1. Zr3Nb6Ge2C7 (R-3m): PBEsol, Reuss's bound at 300 K PBEsol Reuss bulk modulus K_R at room temperature 224.5 GPa
2. Zr3AlC2 MAX phase (P6_3/mmc): PBEsol, Reuss's bound at 300 K PBEsol Reuss bulk modulus K_R at room temperature 145.7 GPa
3. MoZn9 (R-3m): PBEsol, Reuss's bound at 300 K PBEsol Reuss bulk modulus K_R at room temperature 104.7 GPa
4. Zr5SiBi3 (P63/mcm): PBEsol, Reuss's bound at 300 K PBEsol Reuss bulk modulus K_R at room temperature 108 GPa
5. SrTiN2 (P4/nmm): PBEsol, Reuss's bound at 300 K PBEsol Reuss bulk modulus K_R at room temperature 124 GPa
6. ScNbGaC (P6_3mc): PBEsol, Reuss's bound at 300 K PBEsol Reuss bulk modulus K_R at room temperature 135 GPa
7. Al3B4N (Cm): PBEsol, Reuss's bound at 300 K PBEsol Reuss bulk modulus K_R at room temperature 168 GPa
8. YRhP (P63/mmc): PBEsol, Reuss's bound at 300 K PBEsol Reuss bulk modulus K_R at room temperature 123 GPa
9. SrCaTl6 (P4/mmm): PBEsol, Reuss's bound at 300 K PBEsol Reuss bulk modulus K_R at room temperature 32.2 GPa
10. Cu5ZnAl3 (P-62m): PBEsol, Reuss's bound at 300 K PBEsol Reuss bulk modulus K_R at room temperature 125 GPa
11. MoAlB MAB phase (Cmcm): PBEsol, Reuss's bound at 300 K PBEsol Reuss bulk modulus K_R at room temperature 210.9 GPa [observed: bulk modulus 232.9 GPa (layered orthorhombic MoAlB, ceramic, 300 K, resonant ultrasound spectroscopy)]
12. tetragonal Cu2S: PBEsol, Reuss's bound at 300 K PBEsol Reuss bulk modulus K_R at room temperature 103.7 GPa